DFT results

## ZrMoRu₂As₂ (space group P2₁/m), (1 0 1) facet
RPBE results
RPBE molecular adsorption energy of N₂: -0.67 eV

## Zn₃BeTe₄ (space group I-42m)
HSE06 results
magnetic moment: 0.00 μB per atom

## antiperovskite Na₃OBr
r2SCAN results
theoretical density: 2.93 g/cc
decomposition energy ΔEd (compound minus competing phases): -6 meV/atom
cohesive energy per atom: 3.04 eV atom⁻¹

## Cs₂ThI₆ (space group Fm-3m)
HSE06 results
theoretical band-gap energy: 3.83 eV

## HfZrBr4Cl4 (space group P2/c)
r²SCAN+rVV10 results
magnetic moment: 0.00 μB per atom

## KSiBO₄ (space group P312)
r2SCAN results
magnetic moment: 0.00 μB per atom

## LiMgCl3 (space group P-31m), (0001) surface
r²SCAN+rVV10 results
ionization potential: 7.27 eV

## tetragonal BaO₂ (space group I4/mmm), nonmagnetic calculation
r²SCAN+rVV10 results
formation energy: -2.17 eV atom⁻¹
experimental value: BaO2 (I4/mmm): formation enthalpy = -634.3 kJ/mol, or -2.191 eV/atom (single crystal, 298 K)

## SrAgAs (space group P6₃/mmc), (0001) facet
PBE results
surface energy: 0.76 J m⁻²

## RbI₇ (space group Pc)
r²SCAN+rVV10 results
theoretical density: 4.49 g/cc
cohesive energy per atom: 1.80 eV atom⁻¹

## Ge: the Ge(001) surface with 1 O, 2 P and 2 H added, structure 0dcc43
PBEsol results
energy relative to the starting structure: -2.99 eV

## La₂BiI₂ (space group R-3m)
r²SCAN+rVV10 results
formation energy: -1.53 eV atom⁻¹

## Rb₂BaHgF₆ (space group P2₁/c)
r2SCAN results
theoretical density: 5.04 g/cc
decomposition energy ΔEd (compound minus competing phases): 52 meV/atom
cohesive energy per atom: 3.80 eV atom⁻¹

## WSe2 with 5% WS2, doped with 10^20.61 cm⁻³ Ta, grown at 1100 °C with anion share 0.8
HSE06 defect energies with mass action results
remark: an upper limit
base-10 logarithm of the compensating charge per cubic centimeter: 12

## nadorite (PbSbO₂Cl)
HSE06+D3 results
cell volume per atom: 18.1 Å³/atom
experimental value: volume = 18.69 Å³/atom (diffraction)

## Ru: the Ru(0001) surface with 4 Cl added, structure 53eeb2
PBEsol results
energy relative to the starting structure: -3.25 eV